Tl$_{2}$SrMnCl$_{6}$ [R-3]
functional: r2SCAN+U+rVV10 shifted to the HSE06 gap
long-wavelength refractive index: 1.86
electronic part of the relative permittivity (ε$_{el}$): 3.46
index of refraction n for 589 nm light: 1.90
long-wavelength Δn: 0.023
refractive-index anisotropy at 589 nm: 0.024
constringence: 30

MgPt6Zn [P4/mmm]
functional: r2SCAN
Drude plasma energy ħΩ_p: 6.04 eV
v$_{F}$,rms: 4.67 ×10⁵ m/s
ρλ: 7.12 ×10⁻¹⁶ Ω m²

Au4Al3Sn [Pmm2]
functional: r2SCAN
d$_{NN}$(Au–Al): 2.53 Å
d$_{NN}$(Au–Sn): 2.70 Å

C$_{11}$H$_{12}$O$_{4}$ [P-1]
functional: r2SCAN+rVV10
electron mass 20° off the ab-plane normal: 6.0 m_0
effective mass of electrons at an angle of 8° to [1−10]: 16 m_0
effective mass of electrons at an angle of 21° to [11−1]: 39 m_0

SmMnSi [P4/nmm]
functional: r2SCAN
net magnetic moment excluding 4f moments: 0.00 μB per formula unit

LaIn$_{5}$ [Immm]
functional: r2SCAN
minimum In–In interatomic distance: 2.98 Å
d$_{NN}$(La–In): 3.34 Å

Cs3KAu2Sb2 [Pm]
functional: r2SCAN with spin–orbit coupling
hole-band spin splitting: 12 meV
α (VB spin splitting): 0.13 eV Å
SOC-induced conduction-band spin splitting: 6 meV
spin-splitting strength α in the conduction band: 0.16 eV Å

Cu$_{2}$SnS$_{2}$ [Pm]
functional: r2SCAN
occupation n_3d per Cu atom: 9.7
VBM-referenced center of mass of the occupied Cu 3d partial DOS: -2.37 eV
occupation n_5s per Sn atom: 1.9
VBM-referenced center of mass of the occupied Sn 5s partial DOS: -6.20 eV
occupation n_5p per Sn atom: 1.7
occupation n_3p per S atom: 4.8

SrPdGa [Pbcm]
functional: r2SCAN
DOS at E$_{F}$: 0.37 per eV per atom

Mg$_{3}$ZnIn$_{3}$ [Cmmm]
functional: r2SCAN
spectral position of the reflectivity minimum: 500 nm
R at the reflectance dip: 72 %

Ba2MnN3 [Cmce]
functional: r2SCAN
d$_{NN}$(Mn–N): 1.73 Å
d$_{NN}$(Ba–N): 2.80 Å

La$_{2}$IrTe [R-3m]
functional: r2SCAN+rVV10
reflectivity (450 nm): 45 %
reflectivity (550 nm): 37 %
reflectivity (633 nm): 38 %
reflectivity (650 nm): 36 %

La$_{2}$PH$_{3}$ [P-3m1]
functional: r2SCAN
d$_{NN}$(La–H): 2.45 Å
minimum H–H interatomic distance: 2.55 Å
d$_{NN}$(La–P): 2.99 Å

C6N4S2Cl2 [P21/c]
functional: r2SCAN+rVV10
electron effective mass along b: 0.77 m_0
electron eff. mass (6° off the (100) normal): 5.7 m_0
effective mass m$_{n}$* for electrons 6° away from the c axis: 23 m_0

Zr4NbNi4P4 [I4/m]
functional: r2SCAN
resistivity × MFP, worst axis: 20.1 ×10⁻¹⁶ Ω m²

Tl$_{4}$Sb$_{2}$S$_{5}$ [Cm]
functional: r2SCAN+rVV10
hole effective mass at 2 degrees from the crystallographic c direction: 0.62 m_0
hole effective mass along [010]: 0.91 m_0
effective mass of holes at 2° to the bc-plane normal: 0.94 m_0

La2Pd4AuSb3 [P-4m2]
functional: r2SCAN
small-sphere absorption in water over the 400–700 nm range: 19 μm²/μm³
small-sphere absorption in water over the 700–1350 nm range: 7.6 μm²/μm³

SrZnV$_{2}$O$_{7}$ [P2$_{1}$/c]
functional: r2SCAN
single-crystal elastic constant C46: -1.6 GPa

La$_{2}$AlGe$_{2}$ [C2/c]
functional: r2SCAN
single-crystal elastic constant C11: 111 GPa
single-crystal elastic constant C12: 38.9 GPa
single-crystal elastic constant C13: 40.4 GPa
single-crystal elastic constant C22: 148 GPa
single-crystal elastic constant C23: 40.7 GPa
single-crystal elastic constant C33: 141 GPa

Ga2GeTe4 [I-42m]
functional: r2SCAN+rVV10
occupation n_4s per Ga atom: 1.2
DOS-weighted average of E − E$_{F}$ over occupied Ga 4s states: -7.91 eV
occupation n_4p per Ga atom: 1.9
occupation n_4s per Ge atom: 1.9
DOS-weighted average of E − E$_{F}$ over occupied Ge 4s states: -7.55 eV
occupation n_4p per Ge atom: 2.1

Sr$_{2}$CoUO$_{6}$ [P2$_{1}$/c]
functional: r2SCAN+U
hole effective mass along [010]: 1.1 m_0
hole mass 5° off the a-axis: 1.8 m_0
hole effective mass at 5° from the normal to the ab plane: 2.9 m_0

Tl$_{2}$PbInBr$_{6}$ [R3]
functional: r2SCAN+rVV10
volume per atom: 35.8 Å^3/atom

Y$_{3}$In$_{5}$O$_{12}$ [Ia-3d]
functional: r2SCAN shifted to the HSE06 gap
photon energy at which the direct absorption coefficient reaches 10 μm⁻¹: 4.37 eV
linear absorption coefficient (direct transitions, 589 nm): 0.00 per μm
theoretical maximum power conversion efficiency of a 0.5 μm thick solar cell from direct absorption: 0.3 %

SnF4 [P21/c]
functional: r2SCAN+rVV10
volume per atom: 13.4 Å^3/atom
expt.: SnF4 (I4/mmm): volume 13.01 Å³/atom (diffraction)

YGa2Sn [P4/mmm], 119Sn Mössbauer spectrum
functional: r2SCAN
chemical isomer shift of tin relative to SnO$_{2}$ or CaSnO$_{3}$: 2.16 mm/s
QS(Sn): -1.33 mm/s
electric field gradient V$_{zz}$ at Sn: 16.1 ×10²¹ V/m²
η of the EFG at Sn: 0.00

Ge$_{2}$ON$_{2}$ [Cc]
functional: r2SCAN
single-crystal elastic constant C44: 63.1 GPa
single-crystal elastic constant C55: 80.0 GPa
single-crystal elastic constant C66: 59.7 GPa
single-crystal elastic constant C15: -34.5 GPa
single-crystal elastic constant C25: -2.9 GPa
single-crystal elastic constant C35: -28.8 GPa

La$_{3}$CuAl$_{2}$O$_{9}$ [P-3m1]
functional: r2SCAN
Curie-Weiss temperature θ$_{CW}$: -155 K

SrPdAu$_{2}$Ge [Imm2]
functional: r2SCAN
occupation n_4p per Ge atom: 3.2
DOS-weighted average of E − E$_{F}$ over occupied Ge 4p states: -3.42 eV

YCu2Al [R-3m]
functional: r2SCAN
mean Bader charge on yttrium atoms: 1.65 e
mean Bader charge on copper atoms: -1.34 e
mean Bader charge on aluminum atoms: 1.04 e

BaAcF$_{5}$ [C2/c]
functional: r2SCAN
effective mass of holes at 18° to the bc-plane normal: 1.6 m_0
hole effective mass at 18 degrees from the crystallographic c direction: 3.1 m_0

Mg$_{14}$SnSi [P-6m2]
functional: r2SCAN
small-sphere absorption in water over the 400–700 nm range: 6.2 μm²/μm³
small-sphere absorption in water over the 700–1350 nm range: 1.7 μm²/μm³

LaRhPt$_{4}$ [Cmmm]
functional: r2SCAN
bare Drude plasma energy: 4.45 eV
minimum principal-axis bare plasma energy ħω_p,min: 3.83 eV
−ε′/ε″ (633 nm): 0.35
solar absorptance of an opaque sample: 34 %
light transmittance τ$_{v}$ of a 10 nm layer: 20 %
bandwidth of hyperbolic dispersion: 0.00 eV